crystal, symmetry, case, method, E_vac − E_VBM [eV], lab value
HCdOF, -, "(010) film, about 11 Å thick (on the ordered crystal's own axes), with Br for the outermost F", mTASK, 6.84, -
Ca2Ni3O8, C2/m, "(110) surface, 10.0 Å film", BEEF-vdW, 5.44, -
ilmenite-type CaSnO3, -, "(11-20) facet, 8.3 Å thick layer", r2SCAN, 6.51, "CaSnO3 (Pnma): ionisation energy 8.305 eV (film, 12 nm, in situ UPS)"
CsScS2, "P63/mmc, #194", "(11-20) facet, 7.7 Å thick layer", HSE06, 4.69, -